First-principles data

formula; symmetry; system; theory; volume [Å³ per atom]; measured
seleninyl fluoride; P1; 3 GPa; HSE06+D3(BJ); 14.4; SeOF2 (Pca21) at ambient pressure: volume 16.44 Å³/atom (diffraction)